Formula  Space group  System  Method  Remark  Result  measured
Al<sub>5</sub>N<sub>2</sub>P<sub>2</sub>As  R3m  -  vdW-DF3-opt1  -  volume 16.6 Å³ per atom  -
SnAlCaH  P3m1  -  DFT-PBEsol  -  mean electron mass 0.21 electron masses  -
WNbTa<sub>4</sub>  C2/m  +1.6% biaxial strain in the (010) plane  DFT-r2SCAN  -  density of states within about 0.2 eV of the Fermi level 1.132 states/eV per atom; energy relative to the unstrained cell 8.563 meV/atom; mean in-plane stress, positive in tension 4.468 GPa  -
calcite-type CdCO<sub>3</sub>  -  at 4.5 GPa  PET-OMAD-S (machine-learned potential)  -  elastic constant C44 41.45 GPa; Poisson's ratio (Hill average) 0.357; longitudinal speed of sound in a polycrystal 5.733 km/s; transverse speed of sound in a polycrystal 2.704 km/s; elastic Debye temperature 408.1 K  -
HgScAu2Si2  P-6m2  +1.5% biaxial strain in the (0001) plane  DFT-HSE06  doubtful  energy relative to the unstrained cell 5.139 meV/atom  -
1T-VSe<sub>2</sub>  -  -1% uniaxial strain along [0001]  r²SCAN+D3(BJ)  -  lowest optical phonon at the zone centre (negative if imaginary) 126.3 cm⁻¹  -
half-Heusler SnPtMg  -  -  DFT-PBEsol  -  bulk modulus 102 GPa  -
ZnCd<sub>2</sub>BeSe<sub>4</sub>  R3m  -  PET-OMAD-S (machine-learned potential)  -  shear modulus (Hill average) 20.70 GPa; Young's modulus (Hill average) 55.43 GPa; elastic constant C11 82.54 GPa; elastic constant C12 39.95 GPa; elastic constant C13 40.26 GPa; elastic constant C33 116.8 GPa  -
Ga<sub>2</sub>CuAgTi<sub>2</sub>  P-6m2  at 12 GPa  DFT-PBEsol  -  volume 13.9 Å³ per atom  -
PdPtSe<sub>4</sub>  P2<sub>1</sub>/c  -  DFT-HSE06  -  computed band gap 1.04 eV  -
cubic Sr2Si  Fm-3m  +0.8% biaxial strain in the (001) plane  CHGNet 0.3.0 (machine-learned potential)  -  volume 37.0 Å³ per atom  unstrained Sr2Si (Pnma): volume 33.35 Å³/atom (diffraction)
ZnHg<sub>2</sub>MgS<sub>4</sub>  R3m  -  DFT-r2SCAN  -  energy of formation -0.75 eV per atom  -
RhIr<sub>7</sub>  Fm-3m  -  HSE12s+SOC  -  computed band gap 0.00 eV  -
MgCd2HgSSe3  Pm  -  B3PW91  -  computed smallest direct gap 1.740 eV  -
Ge2STe  Cm  +0.5% biaxial strain in the (001) plane  PET-MAD-S 1.6 (machine-learned potential)  doubtful: it relaxed to a cell whose proportions differ from the given one's by over 8%  volume 25.1 Å³ per atom  -
WV3N4  P3m1  -  DFT-r2SCAN  -  resistivity from phonons at 300 K (along c) 136.2 μΩ cm; electron-phonon coupling constant λ 0.901  -